1. cubic ordered Sn0.625Si0.375 (space group P-43m), at the lattice parameters of Sn5Ge3: LDA vL (polycrystal) 4.434 km s⁻¹, isotropic aggregate VS 2.710 km s⁻¹, Debye characteristic temperature from elastic data 291.0 K
2. monoclinic RuCoIr2Si8 (space group P2/m): PET-OMat-S (machine-learned potential) bulk modulus B0 167 GPa
3. tetragonal ScYN2 (space group P4/mmm): PBEsol ΔEf -1.90 eV per atom
4. monoclinic ordered Hf0.5Zr0.5Br2Cl2 (space group P2), uniaxially strained by +3% along [100], zero transverse strain: HSE06@PBE computed minimum vertical band gap 4.410 eV
5. trigonal NbWAl10 (space group P312), +1% (0001) biaxial strain: PW91 (remark: doubtful) mean density of states in a window of roughly ±0.4 eV centred on EF 0.295 states/eV per atom
6. orthorhombic NbTiN (space group Pmn21): PET-OMAD-S (machine-learned potential) lowest optical-branch frequency at the BZ center (negative for an imaginary mode) 128.7 cm^-1
7. L21 Ru2MnSn: PBEsol (remark: not the ground state) bulk modulus B0 223 GPa
8. rutile germanium oxide (space group P42/mnm), -1% (001) biaxial strain: AM05 volume per atom 9.6 Å³ per atom; vs measured: unstrained GeO2 (P42/mnm): volume 9.23 Å³/atom (diffraction)